Q: What does PBEsol give for rhombohedral magnesia (No. 160)?
A: The lowest optical phonon at the zone centre (negative if imaginary) is 102.2 cm⁻¹.

Q: What does TASK give for Ba2MgS2I2 (I4/mmm)?
A: The calculated smallest direct gap is 4.259 eV.

When unstrained LiNi2P2 (I4/mmm) is measured, the volume is 13.04 Å³/atom (diffraction).
Task: estimate the SG4 result for tetragonal LiNi2P2 (No. 139) (biaxial ε_∥ = +3%, (001) plane).
Answer: volume 13.0 Å³/atom

Task: estimate the PBEsol result for trigonal Ge3S2Te (No. 164) (remark: without LO-TO splitting).
Answer: highest zone-center phonon frequency 243 cm-1

Task: estimate the r2SCAN result for tetragonal ordered Ga0.2Al0.8As (No. 82).
Answer: formation energy -0.60 eV/atom

Q: What does PBEsol give for BaAuBSe3 (C2/m) (at 6 GPa) (remark: without LO-TO splitting)?
A: The highest zone-center phonon frequency is 767 cm-1.

Task: estimate the revPBE0 result for monoclinic MgY2F8 (No. 12) (uniaxially strained by -1.5% along [010]).
Answer: calculated band gap 10.54 eV

Task: estimate the PBEsol result for orthorhombic La3Y3Hg3Mg2Al (No. 44).
Answer: elastic Debye temperature 188.6 K

Task: estimate the PBEsol result for orthorhombic LiSiNO (No. 59).
Answer: formation energy -1.76 eV/atom

Q: What does PBEsol give for tetragonal Cs2BaSrCl6 (No. 83)?
A: The mean electron effective mass is 0.42 m_e.

Measurements on unstrained MgTe (P63mc) find a volume of 33.00 Å³/atom (diffraction).
Task: estimate the LDA result for rhombohedral magnesium telluride (No. 166) (biaxial ε_∥ = -0.5%, (0001) plane).
Answer: volume 30.9 Å³/atom

Q: What does r2SCAN give for orthorhombic Al3PAsSb (No. 21) (uniaxially strained by -1% along [010])?
A: The lattice constant a is 5.793 Å, the lattice constant b is 17.14 Å, the lattice constant c is 5.794 Å, the density is 3.562 g/cm³, the mean distance to the nearest neighbour is 2.455 Å and the shortest distance from Sb to its first shell of neighbours is 2.607 Å.